monoclinic Zn₂HgSe₂Te in Cm / PET-MAD-S 1.6 (machine-learned potential) / formation energy: -0.55 eV per atom
Ga3Al2P3Sb2 in R3m / HSE (remark: doubtful: it includes the strain energy of another functional's geometry) / formation energy: -0.38 eV per atom
hexagonal indium bismuthide in P6₃mc / GGA-PBEsol / formation energy: 0.07 eV per atom
Ti3TaIr2 in Cmmm / r2SCAN+rVV10+SOC / formation energy: -0.70 eV per atom
cubic Ru₄Al₃Ge in Im3̄m / DFT-LDA / formation energy: -0.58 eV per atom
β-strontium disilicide / r²SCAN / formation energy: -0.42 eV per atom; vs measured: formation enthalpy = -120.9 kJ/mol (298 K, Knudsen effusion mass spectrometry and weight loss)
rhombohedral Pb₇Si in R3m / DFT-LDA / formation energy: 0.28 eV per atom
monoclinic Pd₆AgAu₃Sb₂ in Cm / WC / formation energy: -0.20 eV per atom
monoclinic molybdenum trifluoride in C2/m / optB88-vdW (remark: doubtful: it includes the strain energy of another functional's geometry) / formation energy: -2.41 eV per atom
monoclinic AlIn₂GaTe₂SeS in Cm / PET-OMat-S+D3(BJ) (machine-learned potential) / formation energy: -0.43 eV per atom
tetragonal Pd₅Sn₇ in I4mm / optB88-vdW (remark: doubtful: it includes the strain energy of another functional's geometry) / formation energy: -0.37 eV per atom
RbKNaP in P63mc / HSE / formation energy: -0.28 eV per atom